compound, space group, system, observed, method, remark, result
orthorhombic NbScBa₂O₆, "Pmm2, no. 25", -, -, WC, -, CBM effective mass 0.81 m_0
Li2TaNbO6, R-3, -, -, HSE06@PBE, -, calculated band gap 4.7 eV
orthorhombic Ti₂PbBaO₆, "Amm2, no. 38", external pressure of 3 GPa, -, DFT-HSE06, -, calculated band gap 3.3 eV
rhombohedral WCrN₂, "R-3m, no. 166", -, -, DFT-PBEsol, not the ground state, N(E) within ~0.2 eV of E_F 0.554 states/eV per atom; average v_F 4.393 10⁵ m/s; DOS spin polarization near E_F 32.49 %; largest on-site spin moment 2.208 Bohr magnetons
trigonal ordered Si₀.₅Ge₀.₅, "P3m1, no. 156", -, -, MACE-MPA-0 (machine-learned potential), -, lowest zone-center optical phonon frequency (negative if imaginary) 63.07 1/cm
trigonal InSc₄BN₆, "P3m1, no. 156", -, -, DFT-PBEsol, -, hole effective mass m_h* harmonically averaged over directions 0.628 m_0
Co4GeSi3, R3, +3% biaxial strain in the (10-10) plane, -, GFN1-xTB (tight binding), -, cell volume per atom 12 Å³/atom
Ce2ZrO6, P-3m1, +1.6% biaxial strain in the (0001) plane, -, DFT-HSE06, -, calculated band gap 3.3 eV
monoclinic WHfO₅, "Pm, no. 6", +3% isotropic strain within the (100) plane, -, DFT-PBEsol, -, cell volume per atom 14 Å³/atom
NiIrCu, I4mm, at 3 GPa, -, DFT-PBEsol, -, N(E) within ~0.2 eV of E_F 1.292 states/eV per atom; average v_F 2.657 10⁵ m/s
pyrochlore Ti₂La₂O₇, "Fd-3m, no. 227", +2% isotropic strain within the (110) plane, unstrained Ti2La2O7 (P21): volume = 12.65 Å³/atom (diffraction), PET-MAD-S 1.6+D3(BJ) (machine-learned potential), -, cell volume per atom 13 Å³/atom
monoclinic Al₃As₃N₈, "Pm, no. 6", -, -, DFT-PBEsol, doubtful, hole effective mass m_h* harmonically averaged over directions 1.648 m_0
monoclinic Co₄FeZr₁₈Si₄, "Pm, no. 6", -, -, DFT-PBE, -, unit-cell edge length a 7.501 Å; lattice parameter b 3.525 Å; c lattice constant 19.83 Å; β angle of the conventional unit cell 100.8 degrees
KLaHfTiO6, F-43m, -, -, DFT-r2SCAN, -, E_form -3.5 eV atom⁻¹
tetragonal PtNiPdFe, "P4/mmm, no. 123", -, -, rSCAN, -, magnetic moment 1.2 μB per atom
monoclinic WTa₆Si₇, "C2/m, no. 12", -, -, DFT-r2SCAN, -, calculated density 10.91 g/cm3; mean nearest-neighbour (NN) spacing 2.502 Å; unit-cell edge length a 12.02 Å; lattice parameter b 4.730 Å; c lattice constant 7.934 Å; β angle of the conventional unit cell 98.18 degrees
hexagonal Ga₃Hf₅, "P6₃/mcm, no. 193", +2.4% isotropic strain within the (0001) plane, -, DFT-PBE, -, N(E) within ~0.4 eV of E_F 0.749 states/eV per atom
RhNi, R-3m, -, -, DFT-PBEsol, -, calculated band gap 0.0 eV
hexagonal Ca₃TiCBi₂, "P-6m2, no. 187", -, -, DFT-PBEsol, -, N(E) within ~0.4 eV of E_F 0.702 states/eV per atom
tetragonal ordered Ba₀.₅Ca₀.₅ZrO₃, "P4/mmm, no. 123", -, -, DFT-HSE06, -, calculated band gap 4.7 eV
trigonal Pt₂Al₃, "P-3m1, no. 164", -, formation enthalpy = -475 kJ/mol (quoted from the de Boer and Pretorius compilations), r2SCAN+rVV10, doubtful: it includes the strain energy of another functional's geometry, E_form -1.1 eV atom⁻¹
Ru3NiGe6, P-4c2, -, -, DFT-PBE, -, largest on-site spin moment 0.000 Bohr magnetons
trigonal AlLaO₃, "P3m1, no. 156", -, AlLaO3 (amorphous): band gap = 5.6 eV, RPBE, -, calculated band gap 1.9 eV
trigonal ordered IrPtGe₀.₅Si₀.₅, "P3m1, no. 156", -, -, PET-OMat-S (machine-learned potential), -, Hill shear modulus 59.69 GPa; Hill Young's modulus E_H 161.8 GPa; C11 305.6 GPa; C12 179.5 GPa; C13 161.4 GPa; C33 176.8 GPa